DFT results

crystal, space group, case, method, volume per atom [Å³/atom], measured
BaSe (barium selenide), "P6_3mc, No. 186", -, GGA-PBEsol, 41.5, BaSe (Fm-3m): volume = 35.94 Å³/atom (diffraction)
Ag3 Sn1, "P6_3/mmc, No. 194", -0.8% equibiaxial strain in (10-10), r²SCAN, 18.8, unstrained Ag3 Sn1 (Pmmn): volume = 18.49 Å³/atom (diffraction)
C7 Si9, "P3m1, No. 156", under 8 GPa, rev-vdW-DF2, 10.8, -
Al1 Mo6 Nb1, "P4/mmm, No. 123", +1.5% equibiaxial strain in (001), GGA-PBEsol, 15.7, -
Mn3 Se4, "P6_3/m, No. 176", AFM stacking of FM (0001) layers, GGA-PBEsol, 19.0, -
Ga1 Ni5 P1, "P4/mmm, No. 123", -, GGA-PBEsol, 11.2, -
Cs1 Gd1 S1 Se1, "P2/m, No. 10", -, r2SCAN0, 31.6, -
Cu1 In1 Sn1, "R-3m, No. 166", -, PET-OMat-S (machine-learned potential), 22.2, -
SnBr2 (tin(II) bromide), "Pnma, No. 62", -, rev-vdW-DF2, 31.0, -
C4H5N3O5, P-1, -1.2% biaxial strain in the (001) plane, rVV10, 9.4, "unstrained C4H5N3O5 (P-1): volume = 9.84 Å³/atom (170 K, diffraction)"
ordered In0.5Sc0.5N, "P-3m1, No. 164", ordered P-3m1 structure with 50% unlike-atom pairs, GGA-PBEsol, 13.9, -
Au3 Sn1, "I4/mmm, No. 139", -, MACE-MPA-0 (machine-learned potential), 19.7, -
ordered Cd0.125Mg0.875S0.75Se0.25, "P3m1, No. 156", +3% equibiaxial strain in (0001), SevenNet-0 (machine-learned potential), 25.4, -
ordered Ta2.5Nb1.5N3, "C2/m, No. 12", -, HSE12+SOC, 11.6, -
ordered AgGe0.5Si0.5Te2, "Fmm2, No. 42", -1% uniaxial strain parallel to [001], GGA-PBEsol, 29.5, -
Ba1 Pb2 Te3, "P-3m1, No. 164", -, PET-MAD-S 1.6 (machine-learned potential), 37.7, -